{"formula": "ordered Hf₀.₅Zr₁.₅Hg", "sg": "P4mm, tetragonal", "xc": "r2SCAN+SOC", "mean atomic volume [Å³ per atom]": 22.0}
{"formula": "Lu2S3", "sg": "Pnma", "experimental value": "Lu2S3 (R-3c): highest zone-centre phonon = 312 cm⁻¹ (doped, highest Raman peak)", "xc": "PET-OMat-S+D3(BJ) (machine-learned potential)", "remark": "without LO-TO splitting", "highest Γ-point phonon frequency [cm^-1]": 357}
{"formula": "Zn₂CdRbKSe₄", "sg": "Cm, monoclinic", "xc": "DFT (PBEsol)", "mean atomic volume [Å³ per atom]": 25.9}
{"formula": "Au", "sg": "Fm-3m", "experimental value": "volume = 16.96 Å³/atom (diffraction)", "xc": "r2SCAN meta-GGA", "mean atomic volume [Å³ per atom]": 17.6}
{"formula": "α-Sn", "sg": "Fd-3m", "experimental value": "a = 6.491 Å (diamond cubic, phase stable below 13.2 C), density = 5.75 g/cm³ (grey, diamond, 298 K)", "xc": "r2SCAN meta-GGA", "unit-cell parameter a [angstrom]": 6.566, "volumetric mass density [g/cc]": 5.570, "mean NN distance [angstrom]": 2.843, "shortest bond length from Sn to its first coordination sphere [angstrom]": 2.843, "longest Sn bond length in the first coordination shell [angstrom]": 2.843}
{"formula": "Al₂GaP₂N", "sg": "Imm2, orthorhombic", "xc": "TASK", "hole effective mass (harmonic mean over directions) [m0]": 0.384}
{"formula": "Mn2C", "sg": "I4/mcm", "xc": "DFT (PBEsol)", "mean atomic volume [Å³ per atom]": 8.3}
{"formula": "Ga₂PtRu", "sg": "P4/mmm, tetragonal", "xc": "DFT (PBEsol)", "mean atomic volume [Å³ per atom]": 13.9}
{"formula": "hcp Ca", "sg": "P63/mmc", "experimental value": "a = 3.98, c = 6.52 Å (hcp, above 450 C); Ca (fc cubic, Fm-3m): density = 1.55 g/cm³ (293 K)", "xc": "r2SCAN meta-GGA", "unit-cell parameter a [angstrom]": 3.945, "cell parameter along the c axis [angstrom]": 6.463, "volumetric mass density [g/cc]": 1.528, "mean NN distance [angstrom]": 3.945, "mean interatomic distance between calcium and its 12 nearest neighbouring atoms [angstrom]": 3.949}
{"formula": "RhNi₃", "sg": "Pm3̄m, cubic", "xc": "PET-OMat-S (machine-learned potential)", "longitudinal acoustic velocity (polycrystalline average) [km s⁻¹]": 5.687, "transverse wave speed cT in a polycrystalline solid [km s⁻¹]": 3.034, "Debye temperature from elastic wave velocities [K]": 444.0}
{"formula": "LiNaRbH₃", "sg": "Imm2, orthorhombic", "xc": "DFT (PBEsol)", "total (electronic + ionic) dielectric constant": 13.5}
{"formula": "MgBe2SeS2", "sg": "Cc", "case": "-1.2% uniaxial strain along [001]", "xc": "HSE06 hybrid DFT", "theoretical lowest direct band-gap energy E_dir [eV]": 3.925, "strain-induced change in total energy [meV atom⁻¹]": 0.836, "uniaxial stress σ (positive in tension) [GPa]": -1.254}
{"formula": "Al₃CuTi₂W₂", "sg": "P4mm, tetragonal", "xc": "DFT-LDA", "mean atomic volume [Å³ per atom]": 14.6}
{"formula": "RbNaTe", "sg": "F4̄3m, cubic", "xc": "WC", "formation energy from the elements [eV atom⁻¹]": -0.96}
{"formula": "Cu₂NiW", "sg": "P4mm, tetragonal", "xc": "HISS", "theoretical band gap [eV]": 0.00}
{"formula": "AgInGa4S4Se4", "sg": "P-42m", "case": "+0.75% shear strain between [110] and [001]", "xc": "TASK", "theoretical lowest direct band-gap energy E_dir [eV]": 1.803}